{"formula": "ZrNbAlC", "sg": "P63mc", "case": "Mo substituting for Nb, 1 in 8", "xc": "HSE06", "density of electronic states g(E) within roughly 0.4 eV on either side of the Fermi level [states/eV per atom]": 0.283}
{"formula": "Cr1 V3", "sg": "C2/m", "xc": "rVV10", "density of electronic states g(E) within roughly 0.4 eV on either side of the Fermi level [states/eV per atom]": 1.230}
{"formula": "L12 Fe3Pt", "sg": "Pm-3m", "xc": "r2SCAN", "density of electronic states g(E) within roughly 0.4 eV on either side of the Fermi level [states/eV per atom]": 0.834, "spin polarization near EF [%]": -72.25, "largest atomic spin magnetic moment [Bohr magnetons]": 2.967, "observed": "ordered moment 2.7 μB (for Fe)"}
{"formula": "Pt1 Ru1", "sg": "P4/mmm", "xc": "PBEsol", "density of electronic states g(E) within roughly 0.4 eV on either side of the Fermi level [states/eV per atom]": 1.306}
{"formula": "Ge2 Mn1 Ni1 Sr1", "sg": "I-4m2", "xc": "r2SCAN", "density of electronic states g(E) within roughly 0.4 eV on either side of the Fermi level [states/eV per atom]": 0.477, "spin polarization near EF [%]": 23.98, "largest atomic spin magnetic moment [Bohr magnetons]": 3.632}
{"formula": "Ag3 Sn1", "sg": "P63/mmc", "xc": "LDA", "density of electronic states g(E) within roughly 0.4 eV on either side of the Fermi level [states/eV per atom]": 0.272}
{"formula": "Ba1 La1 Te2", "sg": "R3m", "case": "europium substitutional on barium, 1 in 7", "xc": "PBEsol", "density of electronic states g(E) within roughly 0.4 eV on either side of the Fermi level [states/eV per atom]": 0.656, "spin polarization near EF [%]": 17.42, "total spin magnetic moment of the cell [Bohr magnetons]": 7.42, "largest atomic spin magnetic moment [Bohr magnetons]": 6.929}
{"formula": "As1 La1 O1 Rh1", "sg": "P4/nmm", "xc": "HSE06", "density of electronic states g(E) within roughly 0.4 eV on either side of the Fermi level [states/eV per atom]": 0.384}